DFT results

Formula; Space group; lab value; Theory; Result
Mg2SeS; R-3m; -; AFQMC on cohesion (with the RPA's size correction); "AFQMC cohesive energy 3.81 eV atom⁻¹; ratio of the correlation contribution to the total cohesive energy 33 %"
1T-zirconium(IV) telluride; -; -; rev-vdW-DF2; net spin moment 0.00 μB/atom
painite (CaAl9ZrO15(BO3)); -; -; diffusion Monte Carlo on cohesion (with LDA's fixed nodes); DMC atomization energy per atom 6.57 eV atom⁻¹
orthorhombic AgAlTeSe; I212121, #24; -; r2SCAN; average volume per atom 27.6 Å³/atom
tetragonal CuIn2AsS2; I-4m2, #119; -; HSE06 with spin-orbit coupling; "difference between the direct and fundamental band gaps (HSE06+SOC) 0.00 eV; E_g(HSE06) − E_g(HSE06+SOC) 0.01 eV"
orthorhombic InAsSe3; Cmc21, #36; -; rev-vdW-DF2; average volume per atom 24.9 Å³/atom
WC-type niobium mononitride; -; volume 10.44 Å³/atom (diffraction); r2SCAN; average volume per atom 10.9 Å³/atom
rhombohedral Sc2SeS; R3m, #160; -; r2SCAN; net spin moment 0.00 μB/atom
trigonal BiCo2O6; P-31m, #162; -; r²SCAN, from the elastic constants; "longitudinal sound velocity v_l (polycrystalline average) 5.72 km/s; v_t (polycrystal) 3.43 km/s; Debye characteristic temperature from elastic data 509 K"
cubic Ti3Zn; Pm-3m, #221; -; r2SCAN; formation energy per atom -0.11 eV atom⁻¹
monoclinic MnGaF5; C2/c, #15; -; r²SCAN+U; average volume per atom 12.8 Å³/atom
orthorhombic InGaTeS2; Cmc21, #36; -; r²SCAN+rVV10; average volume per atom 25.4 Å³/atom